When Mg5O7Zn2 (I4/mmm) is calculated with PBEsol, the E_form is -2.4 eV per atom.
When LaGaSe2 (Pmc21) is calculated with PBEsol, the E_form is -1.4 eV per atom.
When HfPtS4 (P-3m1) (under biaxial strain of -2% in the (0001) plane) is calculated with LDA, the volume per atom is 19 A^3/atom.
We ran SevenNet-0 (machine-learned potential) on AgCsI2 (P4/nmm) and found that its volume per atom is 45 A^3/atom.
We ran PBEsol on Cd4O5Sr (I4/m) and found that its harmonic average of the effective mass of holes over crystal directions is 1.192 m_0, its polycrystalline shear modulus in the Voigt-Reuss-Hill approximation is 52.36 GPa, its Young's modulus E in the Hill approximation is 138.3 GPa, its c11 is 208.9 GPa and its c12 is 102.9 GPa.
We ran r2SCAN on As5In7P2 (R3m) and found that its minimum optical phonon frequency ω_min at the Γ point (imaginary modes negative) is 26.45 cm⁻¹, its κl,avg (300 K) is 24.13 W/m-K, its κL perpendicular to c at room temperature is 24.74 W/m-K, its c-axis lattice thermal conductivity at room temperature is 22.90 W/m-K and its orientation-averaged phonon thermal conductivity at room temperature for isotopically pure material is 24.18 W/m-K.
When MoTa4 (R-3m) is calculated with MACE-MPA-0 (machine-learned potential), the minimum optical phonon frequency ω_min at the Γ point (imaginary modes negative) is 117.5 cm⁻¹.
We ran r2SCAN on SrCaTe2 (P4/mmm) (remark: without LO-TO splitting) and found that its highest-frequency Γ mode without LO–TO splitting is 144 cm⁻¹.
We ran HSE06 on K2SiH6 (P-3m1) and found that its calculated energy gap is 2.8 eV.
We ran HSE06 on CdHg2Te4Zn (R3m) and found that its calculated lowest direct band-gap energy E_dir is 0.576 eV.
When Zn2GeSiP4 (I-4) is calculated with r2SCAN, the harmonic average of the effective mass of holes over crystal directions is 0.293 m_0.
We ran PBEsol on Mg4ZnCd3Hg4 (P-43m) and found that its ν_VRH is 0.426, its polycrystalline longitudinal sound velocity is 2.743 km s⁻¹, its polycrystalline transverse sound velocity is 0.983 km s⁻¹ and its θD from the mean sound velocity is 116.8 K.
When NbNi2Ta3 (Fmm2) is calculated with LDA (remark: doubtful: it includes the strain energy of another functional's geometry), the ΔH_mix relative to Ta2Ni (I4/mcm) and Nb2Ni (I4/mcm) is 0.522 meV per atom.
We ran PBEsol on PbGe3 (I-42d) (on the lattice of SnGe3) (remark: without LO-TO splitting) and found that its highest-frequency Γ mode without LO–TO splitting is 280 cm⁻¹.
When HfB (hafnium monoboride) (Cmcm) is calculated with r2SCAN, the electrical resistivity at 300 K is 17 micro-ohm cm.
When HfMgO6Y2 (R-3) is calculated with LDA, the E_form is -3.7 eV per atom.
We ran PBEsol on ZnSnP2 (P-4m2) (at 4 GPa) and found that its volume per atom is 21 A^3/atom.
We ran DSH on Cd5STe4 (Imm2) and found that its calculated energy gap is 1.6 eV.
We ran PET-OMAD-S+D3(BJ) (machine-learned potential) on SeO2 (selenium dioxide) (Pmc21) (uniaxially strained by +2% along [010]) and found that its volume per atom is 14 A^3/atom. In experiments on unstrained SeO2 (P42/mbc), the volume is 14.65 Å³/atom (173 K, diffraction).
When BCuPt2 (P-3m1) is calculated with PBEsol, the bulk elastic modulus is 202 GPa.
When AgCr2BiF8 (I422) is calculated with HSE06, the net magnetization is 0.7 μB per atom.
When F6NiRh (R-3) (under biaxial strain of -1.2% in the (0001) plane) is calculated with HSE06, the maximum local spin moment is 1.788 μ_B.
When CuHf4Zr (P4/mmm) is calculated with vdW-DF2, the volume per atom is 22 A^3/atom.
We ran PBEsol on Ba3Be2CaN4 (Amm2) (remark: doubtful: the cell and its end members may not have kept one structure) and found that its ΔH_mix relative to Ba2BeN2 (I4/mmm) and Ca2BeN2 (I4/mmm) is 61.91 meV per atom.
We ran r2SCAN on Mg2NSb (R-3m) and found that its volume per atom is 17 A^3/atom.
When emplectite (BiCuS2) is calculated with r2SCAN+D3(BJ) (remark: doubtful: it includes the strain energy of another functional's geometry), the E_form is -0.4 eV per atom. In experiments on BiCuS2 (Pnma), the formation enthalpy is -138.2 kJ/mol (298 K, EMF).
When PdV8 (I4/mmm) is calculated with HISS, the volume per atom is 13 A^3/atom.
When AgGaTe2 (silver gallium telluride) (P1) is calculated with PBEsol, the density is 6.107 g/cm3, the average nearest-neighbor distance is 2.638 Å, the lattice parameter along the a axis is 4.228 Å, the b is 7.707 Å, the lattice parameter c is 7.996 Å and the average distance from Ag to its 4 nearest neighbors is 2.764 Å. Measurements on AgGaTe2 (chalcopyrite, I-42d) find a density of 6.05 g/cm³ (X-ray).
When NbPtRu2 (P4/mmm) is calculated with PBEsol+SOC (remark: doubtful: it includes the strain energy of another functional's geometry), the E_form is -0.4 eV per atom.
We ran LDA (VWN) on BaLaAl2O6 (Fm-3m) and found that its calculated energy gap is 0.0 eV.
We ran WC on Li2S2Sr (P-3m1) and found that its electron band mass is 0.62 m_0.
When PZn2 (C2/m) is calculated with r2SCAN, the density of states N(E) averaged over approximately EF ± 0.4 eV is 0.286 states/eV per atom and the highest Γ-point phonon frequency of the simulation cell is 459.3 cm⁻¹.